DFT results

- K2Se5 [C2/m], (110) surface, 12.3 Å film: HSE12s ionization potential (IP) 4.0 eV
- Cs₂TeI₄ [I4/mmm], Te-site Sb (Sb_Te), site fraction 1/4: r²SCAN+D3(BJ) net spin magnetization integrated over the cell 1 μB, largest atomic spin magnetic moment 0.527 μB
- iron chromium oxide (FeCr₂O₄) [Cmcm], neutral Cr vacancy (V_Cr), 42-atom supercell: r²SCAN+rVV10 (remark: doubtful: the moment doesn't fit the electron count, so bands are partly filled on this k-mesh) calculated max. energy gap near EF 0.346 eV, calculated electronic gap between occupied and empty levels 0.000 eV [expt.: undoped FeCr2O4 (Fddd): band gap 2.5 eV (single crystal, 10 K, optical conductivity onset from reflectivity)]
- YSeF [P6̄m2], Y-site La (La_Y), site fraction 1/8: HSE06 calculated max. energy gap near EF 2.292 eV, calculated electronic gap between occupied and empty levels 2.292 eV
- indium ruthenium antimonide (In₇RuSb₈) [P4̄m2], pair in the far arrangement: MACE-MPA-0 (machine-learned potential) E_int of the pair (< 0 for attraction) 0.187 eV
- ScNi2Au [P4/mmm], neutral Sc-on-Au antisite, 32-atom cell, from the pure elements: PBEsol E_form 1.1 eV
- RuSrP₂O₈ [C2/m], P-site As (As_P), site fraction 1/6: r2SCAN net spin magnetization integrated over the cell 6 μB, largest atomic spin magnetic moment 1.254 μB
- magnesium tin nitride (MgSnN₂) [I4̄2d], (110) surface, thickness t = 6.8 Å: HSE06 surface energy γ 1.8 J/m^2
- Hf4PdCu [Cmmm], Zn substituting for Cu, 1 in 6: r²SCAN+rVV10 (remark: doubtful: it includes the strain energy of another functional's geometry) ΔE_sub -0.2 eV
- Gd-Au-Sn compound Gd₂Au₂Sn [P4/mbm]: HSE03 calculated band gap 0.0 eV
- Sc-Hf-Cu compound Sc₅HfCu₄ [P4/mmm], Hf-site Nb (Nb_Hf), site fraction 1/4: PBEsol ΔE_sub 0.3 eV
- MoWS₃Se, S-site As (As_S) (site 2 of 3) in a sheet, dopant: As, 8.33%: PBEsol (remark: doubtful) net spin magnetization integrated over the cell 0.498 μB, largest atomic spin magnetic moment 0.092 μB
- hafnium titanium germanide (Hf₂Ti₃Ge₄) [P2₁/c], (010) surface, thickness t = 13.7 Å: HSE06 density of electronic states g(E) within roughly 0.2 eV on either side of the Fermi level 0.495 states/eV per atom
- Pt-Ni-Cu-Al compound Pt₂NiCuAl₆ [Cm], (010) surface, thickness t = 8.3 Å: r2SCAN surface energy γ 1.6 J/m^2
- Y-Pt-Zn-Al compound Y₄PtZn₂Al [R3̄m], (112̄0) surface, thickness t = 5.0 Å: PBEsol surface energy γ 1.1 J/m^2
- Ga₆La₃SiGe₅ [R3]: PBEsol density of electronic states g(E) within roughly 0.4 eV on either side of the Fermi level 0.357 states/eV per atom, excess enthalpy over a mechanical mixture of P3̄m1 LaGa₂Ge₂ and P3̄m1 LaGa₂Si₂ -0.224 meV atom⁻¹
- SiGe3S4 [Cm]: SevenNet-l3i5 (machine-learned potential) (remark: doubtful: it includes the strain energy of another functional's geometry) excess enthalpy over a mechanical mixture of Cmc21 SiS and Cmc21 GeS 5.803 meV atom⁻¹
- rubidium bismuth bromide (RbBi₂Br₇) [P1̄]: PET-MAD-S 1.6 (machine-learned potential) V/N 37 Å3/atom
- Ir-Co-Ag compound Ir₃Co₄Ag [P2/m], Co-site Mn (Mn_Co) (site 1 of 3), site fraction 1/16: r2SCAN (remark: doubtful) ΔE_sub -0.7 eV
- Cs5Nb2S4Cl9 [Immm], Ti substituting for Nb, 1 in 4: WC (remark: doubtful: it includes the strain energy of another functional's geometry) ΔE_sub -0.3 eV
- Au5Ag6Ga [C2/m], neutral Ag-on-Au antisite (next to 6 Ag, 4 Au and 2 Ga), 36-atom cell, from the pure elements: PET-MAD-S 1.6 (machine-learned potential) E_form 0.0 eV
- magnesium aluminum boride (MgAl₂B₆) [P6/mmm], (101̄0) surface, thickness t = 13.6 Å: HSE06 (remark: doubtful) electron work function 5.1 eV
- inverse spinel Al₂NiO₄ [Imma], neutral O vacancy (V_O) (next to 2 Al and 2 Ni), 28-atom supercell: r2SCAN mean outward displacement of first-shell atoms from the defect site -0.095 Å, largest host-atom relaxation distance 0.170 Å
- Nb-Mo-Co compound Nb₃MoCo₃ [P6mm]: LDA density of electronic states g(E) within roughly 0.4 eV on either side of the Fermi level 1.020 states/eV per atom
- palladium silver selenide (Pd₇AgSe₂) [I4/mmm], neutral Se vacancy (V_Se), 30 atoms per supercell, pure elements as reference: PBEsol E_form 1.7 eV
- HfPo [Fm3̄m], (001) surface, thickness t = 11.9 Å: PBEsol electron work function 3.6 eV
- niobium nickel germanide (Nb₂NiGe₂) [C2/m], (100) surface, thickness t = 17.1 Å: HSE06 density of electronic states g(E) within roughly 0.2 eV on either side of the Fermi level 0.311 states/eV per atom
- SnNaF₂Cl [P2₁/m], (010) surface, thickness t = 9.9 Å: vdW-DF3-opt2 (remark: doubtful: it includes the strain energy of another functional's geometry) surface energy γ 0.3 J/m^2
- Co-Au-Cu-Sn compound Co₂AuCuSn₄ [P3̄m1], (101̄0) surface, thickness t = 10.5 Å: r2SCAN surface energy γ 1.1 J/m^2
- Lu-Ag compound LuAg₅ [C2/m]: PBEsol V/N 18 Å3/atom
- palladium platinum antimonide (PdPtSb₂) [P3̄m1]: r²SCAN+SOC density of electronic states g(E) within roughly 0.4 eV on either side of the Fermi level 0.482 states/eV per atom
- gadolinium platinum silicide (GdPt₂Si₂) [P4/nmm], (100) surface, thickness t = 8.3 Å: HSEsol calculated band gap 0.0 eV